{"formula": "cubic Cu3N", "case": "+2.4% biaxial strain in the (110) plane", "xc": "MS2", "V/N [Å3/atom]": 14, "experiment": "unstrained Cu3N (Pm-3m): volume = 13.87 Å³/atom (diffraction)"}
{"formula": "Sn3Ge3S2Se2Te2", "sg": "Cm", "xc": "DFT-r2SCAN", "remark": "doubtful: it relaxed to a cell whose proportions differ from the given one's by over 8%", "theoretical smallest direct gap [eV]": 0.677}
{"formula": "monoclinic CdGaInSe2Te2", "sg": "#5", "case": "at 3 GPa", "xc": "r2SCAN+SOC", "theoretical smallest direct gap [eV]": 1.379}
{"formula": "D019 SnTi3", "sg": "#194", "xc": "MACE-MPA-0 (machine-learned potential)", "V/N [Å3/atom]": 18}
{"formula": "monoclinic O6SrTa2", "sg": "#12", "case": "+1.2% shear strain between [100] and [010]", "xc": "DFT-r2SCAN", "theoretical band gap [eV]": 4.7, "experiment": "unstrained O6SrTa2 (Pnma): band gap = 4.4 eV (powder, diffuse-reflection absorption spectroscopy)"}
{"formula": "rhombohedral Cd4HgS3Te2", "sg": "#160", "case": "+4.5% shear strain between [11-20] and [1-100]", "xc": "Stillinger-Weber (force field)", "lowest zone-center optical phonon frequency (negative if imaginary) [1/cm]": 34.92}
{"formula": "monoclinic Be3HgS2Te2", "sg": "#8", "xc": "DFT-PBEsol", "DOS near EF (about ±0.4 eV) [states/eV per atom]": 0.171, "maximum zone-centre phonon frequency ω_max of the modelled cell [1/cm]": 673.4}
{"formula": "hexagonal TeZr", "sg": "#187", "case": "-1.5% uniaxial strain along [11-20]", "xc": "OFR2", "DOS near EF (about ±0.2 eV) [states/eV per atom]": 0.145, "strain energy per atom [meV per atom]": 1.647, "σ (uniaxial, tension positive) [GPa]": -1.562}
{"formula": "cubic AuSbSr", "sg": "#216", "xc": "DFT-r2SCAN", "unit-cell edge length a [Å]": 7.014, "mass density [g/cm^3]": 7.821, "avg. NN distance rNN [Å]": 3.037, "mean interatomic distance between antimony and its 4 nearest neighbouring atoms [Å]": 3.037}
{"formula": "Ga5N4Sb", "sg": "Cm", "xc": "MACE-MPA-0 (machine-learned potential)", "Hill-averaged shear modulus GH [GPa]": 48.79, "Young's modulus (Voigt–Reuss–Hill average) [GPa]": 124.0, "VRH Poisson's ratio": 0.271, "longitudinal wave velocity of the polycrystalline aggregate [km s⁻¹]": 5.036, "vt (polycrystal) [km s⁻¹]": 2.823, "Debye temperature ΘD from the average sound velocity [K]": 385.6}
{"formula": "monoclinic HTe2Y", "sg": "#11", "xc": "HSE06+D3", "mass density [g/cm^3]": 4.735, "avg. NN distance rNN [Å]": 2.347, "unit-cell edge length a [Å]": 6.064, "unit-cell edge length b [Å]": 4.389, "lattice constant c [Å]": 9.097, "conventional-cell β [degrees]": 91.40}
{"formula": "tetragonal Ag2AlGaSe4", "sg": "#121", "xc": "DFT-PBEsol", "E_f [eV/atom]": -0.5}
{"formula": "Hf4SSe7", "sg": "P3m1", "xc": "DFT-r2SCAN", "remark": "doubtful: it includes the strain energy of another functional's geometry", "E_f [eV/atom]": -1.6}
{"formula": "tetragonal RhScTi", "sg": "#129", "xc": "DFT-PBEsol", "E_f [eV/atom]": -0.6}
{"formula": "cubic Cl2Te2Zn3", "sg": "#199", "xc": "DFT-PBEsol", "static relative permittivity": 15}
{"formula": "tetragonal As2BaNbNi", "sg": "#119", "xc": "MACE-MPA-0 (machine-learned potential)", "lowest zone-center optical phonon frequency (negative if imaginary) [1/cm]": 69.54}